Calculations on CoNi₇Si₂ (space group I4/mmm) with PBEsol+SOC (remark: not the ground state) yield a largest spin moment on one atom of 1.823 μB and a largest orbital moment on one atom, in size of 0.094 μB.

With DFT-PBEsol, we obtain for Rb₂MgMnF₆ (space group P4/mmm) ((001) biaxial strain, ε = +1.5%) (remark: not the ground state) a largest spin moment on one atom of 4.103 μB, an energy relative to the unstrained cell of 2.413 meV/atom and a mean in-plane stress, positive in tension of 1.832 GPa.

Calculations on hcp Co (space group P63/mmc) (spins parallel) with DFT-PBEsol yield a largest spin moment on one atom of 1.534 μB. Experiment gives Co (P63/mmc) an ordered moment of 1.71 μB (powder, for Co).

With DFT-r2SCAN, we obtain for 1:2 ordered perovskite barium cobalt niobate (strained +2.25% in shear between [0001] and [112̄0]) a largest spin moment on one atom of 2.698 μB. Experimentally, unstrained Ba3CoNb2O9 (P-3m1) has an ordered moment of 1.02 μB (for Co, 0.244 K, neutron powder diffraction).

With rev-vdW-DF2, we obtain for CrMn₂I₆ (space group C2/m) (+1% biaxial strain parallel to (001), zero out-of-plane strain) a largest spin moment on one atom of 4.338 μB, an energy relative to the unstrained cell of 1.173 meV/atom and a mean in-plane stress, positive in tension of 0.602 GPa.

Calculations on Tl2RhF6 (space group Fm-3m) (-2% uniaxial strain along [110]) with DFT-HSE06 yield a largest spin moment on one atom of 0.764 μB.

Calculations on CrAlF₆ (space group R3̄) with DFT-r2SCAN yield a largest spin moment on one atom of 2.738 μB.

With DFT-HSE06, we obtain for Ag₃CrF₇ (space group Cm) (constrained to the Ag₃TiF₇ lattice) a largest spin moment on one atom of 1.796 μB.

With CAM-B3LYP, we obtain for Mg2MoInO6 (space group R3) (+2% biaxial strain in the (0001) plane) a largest spin moment on one atom of 0.891 μB.

Calculations on K₂MnCl₄Br₂ (space group I4/mmm) (+2.4% uniaxial deformation along [001], cell otherwise fixed) with DFT-r2SCAN yield a largest spin moment on one atom of 3.080 μB.

With DFT-PBEsol, we obtain for Gd₃SbO₃ (space group C2/m) (at 20 gigapascals) (remark: not the ground state) a largest spin moment on one atom of 6.793 μB.

With DFT-HSE06, we obtain for U₃O₈ (triuranium octoxide) (space group P6̄2m) (relaxed from orthorhombic Amm2) a largest spin moment on one atom of 0.590 μB.

With DFT-HSE06, we obtain for Ba2FePtO6 (space group Fm-3m) (-0.8% biaxial strain in the (110) plane) a largest spin moment on one atom of 4.126 μB.

With HISS, we obtain for CeCuHf₂N₄ (space group Cmcm) a largest spin moment on one atom of 0.914 μB.

With TASK, we obtain for Ba₃HfMn₂O₉ (space group P3̄m1) (strained +4.5% in shear between [0001] and [112̄0]) a largest spin moment on one atom of 3.079 μB.

With DFT-HSE06, we obtain for NpSi₂ (neptunium disilicide) (space group C2/c) ((001) biaxial strain, ε = +3%) (remark: doubtful: the result may have an error that comes from the set-up or the analysis) a largest spin moment on one atom of 3.645 μB.

With mBEEF, we obtain for Ba₃IrO₆ (space group C2/m) ((010) biaxial strain, ε = -2.4%) a largest spin moment on one atom of 1.578 μB.

With r2SCAN+rVV10, we obtain for V₂MoSe₆ (space group P6̄m2) (uniaxial [112̄0] strain of +2%) a largest spin moment on one atom of 1.138 μB, an energy relative to the unstrained cell of 3.408 meV/atom and a uniaxial stress, positive in tension of 2.561 GPa.

Calculations on CaMnPH (space group P6₃mc) (constrained to the CaCdPH lattice) with DFT-HSE06 yield a largest spin moment on one atom of 4.412 μB.

With DD-RSH-CAM, we obtain for K₂BaMnV₂O₈ (space group P3̄m1) a largest spin moment on one atom of 4.675 μB.

Calculations on Ni₄Mo₃WO₁₆ (space group C2) with BEEF-vdW yield a largest spin moment on one atom of 1.552 μB.

With LDA+U, we obtain for Cr₂Se₂ClI (space group Pmm2) (+3% biaxial strain parallel to (001), zero out-of-plane strain) a largest spin moment on one atom of 3.151 μB.

Calculations on antifluorite K2ReCl6 (space group Fm-3m) (+3% uniaxial strain along [001], other dimensions held) with DFT-r2SCAN (remark: not the ground state) yield a largest spin moment on one atom of 2.491 μB, an energy relative to the unstrained cell of 1.328 meV/atom and a uniaxial stress, positive in tension of 0.720 GPa. As measured, unstrained K2ReCl6 (Fm-3m) has an ordered moment of 2.7 μB (for Re, neutron diffraction).

With SOGGA, we obtain for KCrF₆ (space group R3̄) (spin-parallel state) a largest spin moment on one atom of 0.987 μB.

With DFT-HSE06, we obtain for LiCa₂RuO₆ (space group I4/m) (uniaxial [110] strain of +0.8%) (remark: doubtful: the cells may differ in a second way, such as a distortion that only some of them made, so their differences needn't come from the stated change) a largest spin moment on one atom of 0.562 μB, an energy relative to the unstrained cell of -19.45 meV/atom and a uniaxial stress, positive in tension of -0.077 GPa.

Calculations on O (oxygen) (space group P4₂/mnm) (at 6 gigapascals) with r2SCAN+D3(BJ) yield a largest spin moment on one atom of 0.831 μB and a median energy of the optical transitions of 15.14 eV.

With PBE+U, we obtain for Eu2ZnAs2 (space group P63mc) a largest spin moment on one atom of 6.710 μB.

Calculations on TaCoCu₂Al₄ (space group P4/mmm) with MS-PBEl (remark: doubtful) yield a largest spin moment on one atom of 1.134 μB.

Calculations on Fe₄Sb₅O₁₃ (space group P1̄) with mBEEF (remark: not the ground state) yield a largest spin moment on one atom of 4.123 μB.

Calculations on HfTiBr6 (space group P-31m) (+1.5% biaxial strain in the (11-20) plane) with rev-vdW-DF2 (remark: doubtful: the k-mesh, or the interpolation on it, may be too coarse) yield a largest spin moment on one atom of 0.522 μB.

With DFT-r2SCAN, we obtain for UNCl (uranium nitride chloride) (space group P4/nmm) (uniaxial [001] strain of +1%) a largest spin moment on one atom of 1.979 μB.

With DFT (LDA), we obtain for KFeO₆I (space group P312) (at 5 gigapascals) a largest spin moment on one atom of 1.638 μB.